Computed values

Q: What does HSE06 give for monoclinic ordered Zn0.5Cd0.5Sb2 in Pc, #7?
A: The density is 5.463 g/cm³, the mean distance to the nearest neighbour is 2.710 Å, the lattice constant a is 6.082 Å, the lattice constant b is 6.087 Å, the lattice constant c is 10.92 Å and the β of the conventional cell is 90.64 °.

Q: What does HSE06 give for rhombohedral ordered Cd0.75Hg0.25Se in R3m, #160?
A: The density is 6.087 g/cm³, the mean distance to the nearest neighbour is 2.663 Å, the lattice constant a is 4.352 Å, the lattice constant c is 42.60 Å and the mean distance from the Se site to its 4 nearest neighbours is 2.664 Å.

Task: estimate the r2SCAN result for hexagonal ZrNbSiC in P63mc, #186.
Answer: density 6.236 g/cm³, mean distance to the nearest neighbour 2.359 Å, lattice constant a 3.239 Å, lattice constant c 13.14 Å and mean distance from the Si site to its 12 nearest neighbours 2.996 Å

Task: estimate the HSE06 result for monoclinic Al3GaTiO8 in Cm, #8.
Answer: density 3.998 g/cm³, mean distance to the nearest neighbour 1.813 Å, lattice constant a 11.89 Å, lattice constant b 2.957 Å, lattice constant c 9.290 Å and β of the conventional cell 123.8 °

Task: estimate the r2SCAN result for tetragonal Rb2ZnCl4 (rubidium tetrachlorozincate) in I4/mmm, #139.
Answer: density 3.163 g/cm³, mean distance to the nearest neighbour 2.696 Å, lattice constant a 4.989 Å, lattice constant c 15.95 Å and mean distance from the Zn site to its 6 nearest neighbours 2.472 Å

Q: What does r2SCAN give for cubic Cs2RbWCl6 in Fm-3m, #225?
A: The density is 3.781 g/cm³, the mean distance to the nearest neighbour is 2.772 Å, the lattice constant a is 10.95 Å and the mean distance from the Cl site to its first shell of neighbours is 2.412 Å.

Q: What does r2SCAN give for KHBr2 in C2/c?
A: The density is 2.647 g/cm³, the mean distance to the nearest neighbour is 2.022 Å, the lattice constant a is 10.53 Å, the lattice constant b is 5.561 Å, the lattice constant c is 9.566 Å and the β of the conventional cell is 116.3 °.

Task: estimate the r2SCAN result for cubic Fe2NiGa in F-43m, #216.
Answer: density 8.519 g/cm³, mean distance to the nearest neighbour 2.477 Å, lattice constant a 5.721 Å and mean distance from the Ga site to its 8 nearest neighbours 2.477 Å
When it is measured, a = 5.796 Å (polycrystal, 298 K, X-ray diffraction).

Task: estimate the r2SCAN result for tetragonal AgNbMoAl in P4mm, #99.
Answer: density 7.937 g/cm³, mean distance to the nearest neighbour 2.677 Å, lattice constant a 3.350 Å, lattice constant c 6.033 Å and mean distance from the Ag site to its 14 nearest neighbours 3.027 Å

Task: estimate the r2SCAN result for GePb2SiC3Sn in P1.
Answer: density 7.681 g/cm³, mean distance to the nearest neighbour 2.103 Å, lattice constant a 5.286 Å, lattice constant b 5.303 Å, lattice constant c 6.267 Å and mean distance from Si to its 3 nearest neighbours 1.909 Å

Q: What does PBEsol give for P2S2Se in Immm?
A: The density is 3.786 g/cm³, the mean distance to the nearest neighbour is 2.403 Å, the lattice constant a is 3.455 Å, the lattice constant b is 4.866 Å, the lattice constant c is 10.70 Å and the mean distance from the P site to its 6 nearest neighbours is 2.450 Å.

Task: estimate the HSE06 result for tetragonal SnO2 (tin dioxide) in I4/m, #87.
Answer: density 5.553 g/cm³, mean distance to the nearest neighbour 2.049 Å, lattice constant a 10.65 Å, lattice constant c 3.181 Å and mean distance from the Sn site to its 6 nearest neighbours 2.070 Å
Measurements on SnO2 (rutile, P42/mnm) find a density of 6.994 g/cm³.

Task: estimate the r2SCAN result for tetragonal RuCu8 in I4/mmm, #139.
Answer: density 9.561 g/cm³, mean distance to the nearest neighbour 2.521 Å, lattice constant a 7.652 Å, lattice constant c 3.616 Å and mean distance from the Cu site to its 12 nearest neighbours 2.550 Å

Task: estimate the r2SCAN result for monoclinic PbSn2Te2Se in C2, #5 (remark: doubtful: the cells may differ in a second way, such as a distortion that only some of them made, so their differences needn't come from the stated change).
Answer: density 6.719 g/cm³, mean distance to the nearest neighbour 2.969 Å, mean distance from Te to its 6 nearest neighbours 3.218 Å and mean distance from Se to its 6 nearest neighbours 3.128 Å

Q: What does r2SCAN give for TaCrSiC3 in P3m1?
A: The density is 6.878 g/cm³, the mean distance to the nearest neighbour is 1.956 Å, the lattice constant a is 3.199 Å, the lattice constant c is 8.095 Å and the mean distance from the Cr site to its 4 nearest neighbours is 1.974 Å.

Q: What does r2SCAN give for cubic Re2CoGa in F-43m, #216?
A: The density is 15.17 g/cm³, the mean distance to the nearest neighbour is 2.611 Å, the lattice constant a is 6.031 Å and the mean distance from the Re site to its 8 nearest neighbours is 2.611 Å.

Q: What does r2SCAN give for LiScRhP in F-43m?
A: The density is 5.586 g/cm³, the mean distance to the nearest neighbour is 2.618 Å, the lattice constant a is 6.045 Å and the mean distance from the P site to its 8 nearest neighbours is 2.618 Å.

Q: What does r2SCAN give for hexagonal ScRuGe in P-62m, #189?
A: The density is 7.512 g/cm³, the mean distance to the nearest neighbour is 2.596 Å, the lattice constant a is 6.951 Å, the lattice constant c is 3.465 Å and the mean distance from the Ru site to its 12 nearest neighbours is 2.850 Å.
In the lab, it shows a = 6.948 Å (Guinier powder X-ray diffraction).

Q: What does r2SCAN give for PtIr in Pmmn?
A: The density is 21.82 g/cm³, the mean distance to the nearest neighbour is 2.686 Å, the lattice constant a is 2.756 Å, the lattice constant b is 3.873 Å, the lattice constant c is 5.522 Å and the mean distance from the Ir site to its 12 nearest neighbours is 2.740 Å.

Task: estimate the r2SCAN result for monoclinic Ca2S5O in C2, #5.
Answer: density 2.465 g/cm³, mean distance to the nearest neighbour 2.137 Å, lattice constant a 7.508 Å, lattice constant b 6.611 Å, lattice constant c 6.963 Å and β of the conventional cell 91.04 °

Task: estimate the r2SCAN result for Sn3CdSSe3 in R3m.
Answer: density 5.909 g/cm³, mean distance to the nearest neighbour 2.836 Å, lattice constant a 4.165 Å, lattice constant c 41.39 Å and mean distance from the Sn site to its 6 nearest neighbours 3.004 Å

Q: What does PBEsol give for hcp scandium?
A: The density is 3.158 g/cm³, the mean distance to the nearest neighbour is 3.168 Å, the lattice constant a is 3.277 Å, the lattice constant c is 5.082 Å and the mean distance from Sc to its 12 nearest neighbours is 3.223 Å.
As measured, Sc (P63/mmc) has a density of 2.99 g/cm³ (hexagonal, 298 K) and a = 3.31, c = 5.27 Å (293 K).

Task: estimate the r2SCAN result for trigonal AgInRuH6 in P312, #149.
Answer: density 6.054 g/cm³, mean distance to the nearest neighbour 1.789 Å, lattice constant a 4.683 Å, lattice constant c 4.764 Å and mean distance from the Ag site to its 6 nearest neighbours 2.034 Å

Q: What does r2SCAN give for CdZrN2 in R-3m?
A: The density is 7.465 g/cm³, the mean distance to the nearest neighbour is 2.292 Å, the lattice constant a is 3.319 Å, the lattice constant c is 16.21 Å and the mean distance from the Zr site to its 6 nearest neighbours is 2.235 Å.

Q: What does r2SCAN+D3(BJ) give for Hf4N4AtBr3 in Fmm2?
A: The density is 7.547 g/cm³, the mean distance to the nearest neighbour is 2.352 Å, the lattice constant a is 7.204 Å, the lattice constant b is 8.193 Å, the lattice constant c is 18.19 Å and the mean distance from At to its 2 nearest neighbours is 3.011 Å.

Q: What does r2SCAN give for hR24-WB3 in R-3m?
A: The density is 9.824 g/cm³, the mean distance to the nearest neighbour is 1.870 Å, the lattice constant a is 5.197 Å, the lattice constant c is 9.378 Å and the mean distance from the W site to its 12 nearest neighbours is 2.335 Å.

Task: estimate the r2SCAN result for orthorhombic Ag2CuAl in Pmmm, #47.
Answer: density 8.368 g/cm³, mean distance to the nearest neighbour 2.738 Å, lattice constant a 2.909 Å, lattice constant b 3.685 Å, lattice constant c 5.669 Å and mean distance from the Ag site to its 12 nearest neighbours 2.785 Å

Q: What does r2SCAN give for Sr3CaCl4Br4 in Cm?
A: The density is 3.332 g/cm³, the mean distance to the nearest neighbour is 2.914 Å, the lattice constant a is 11.60 Å, the lattice constant b is 9.154 Å, the lattice constant c is 8.006 Å and the β of the conventional cell is 116.3 °.

Q: What does PBEsol give for rhombohedral Y3Ag4InO8 in R-3m, #166?
A: The density is 6.174 g/cm³, the mean distance to the nearest neighbour is 2.087 Å, the lattice constant a is 6.888 Å, the lattice constant c is 18.48 Å and the mean distance from the O site to its first shell of neighbours is 2.039 Å.

Q: What does r2SCAN give for monoclinic CrCuSe4 in P2/m, #10?
A: The density is 5.660 g/cm³, the mean distance to the nearest neighbour is 2.413 Å, the lattice constant a is 5.134 Å, the lattice constant b is 3.626 Å, the lattice constant c is 6.807 Å and the β of the conventional cell is 92.57 °.

Q: What does HSE06 give for tetragonal Ba2InO3F in P4/nmm, #129?
A: The density is 6.245 g/cm³, the mean distance to the nearest neighbour is 2.338 Å, the lattice constant a is 4.172 Å, the lattice constant c is 13.95 Å and the mean distance from the In site to its 5 nearest neighbours is 2.114 Å.

Q: What does r2SCAN give for InGa2AlAs4 in Pmm2?
A: The density is 4.998 g/cm³, the mean distance to the nearest neighbour is 2.483 Å, the lattice constant a is 4.079 Å, the lattice constant b is 4.083 Å, the lattice constant c is 11.59 Å and the mean distance from the As site to its 4 nearest neighbours is 2.504 Å.